## bixbyite In2O3 in No. 206
BEEF-vdW results
bulk modulus B: 138 GPa
experiment: bulk modulus = 192.7 GPa (cubic bixbyite, single crystal)

## cubic Laves phase LaAl2 in Fd-3m
GGA-PBEsol results
bulk modulus B: 72 GPa
experiment: bulk modulus = 69 GPa

## CsSbSe2 in P21/c, on the r2SCAN+rVV10 structure
r2SCAN0 results
calculated energy gap: 2.75 eV

## double perovskite TiMgLa2O6, using the r²SCAN-relaxed structure
HSE06 with spin-orbit coupling results
calculated energy gap: 4.92 eV

## orthorhombic perovskite ZrSrO3 in No. 62, using the r²SCAN-relaxed structure
PBE0 results
calculated minimum vertical gap between the valence and conduction bands: 6.11 eV

## α-CsCl
revPBE+D3 results
unit-cell parameter a: 4.197 Å
experiment: a = 4.12 Å (CsCl structure, 293 K)

## rock-salt RbH in Fm-3m
rev-vdW-DF2 results
unit-cell parameter a: 5.962 Å
experiment: a = 6.037 Å (X-ray diffraction)

## BaAg2SnS4 in I222, on the r2SCAN structure
mBJ results
calculated minimum vertical gap between the valence and conduction bands: 1.62 eV

## AlLiSi2O6 in No. 15
LAK results
ΔE_f: -3.02 eV per atom
experiment: formation enthalpy = -3054 kJ/mol, or -3.165 eV/atom (298.15 K, critical compilation of experimental data)

## pseudobrookite-type Ti2MgO5
HSE06 hybrid DFT results
bulk modulus B: 183 GPa
experiment: bulk modulus = 158 GPa (karrooite (pseudobrookite type), disordered cations, K' fixed at 4, high-pressure X-ray diffraction)

## sphalerite ZnSe, using the r²SCAN-relaxed structure
CAM-B3LYP results
calculated energy gap: 4.89 eV
experiment: band gap = 2.67 eV (cubic, 300 K)

## SmNaP2S6 in No. 14
vdW-DF3-opt2 results
average volume per atom: 21.5 A^3/atom
experiment: volume = 21.80 Å³/atom (diffraction)

## vacancy-ordered double perovskite Cs2TeBr6 in No. 225
AM05 results
calculated minimum vertical gap between the valence and conduction bands: 2.38 eV

## sulvanite NbCu3Se4
GGA-PBE results
unit-cell parameter a: 5.723 Å
experiment: a = 5.638 Å (X-ray diffraction)

## strontium gallium oxide (SrGa2O4) in No. 14
GGA-PBE results
remark: of the electrons alone, at long wavelengths
refr. index: 1.85
optical birefringence: 0.0457

## PbCsI2Br in No. 62
B3LYP results
calculated minimum vertical gap between the valence and conduction bands: 3.00 eV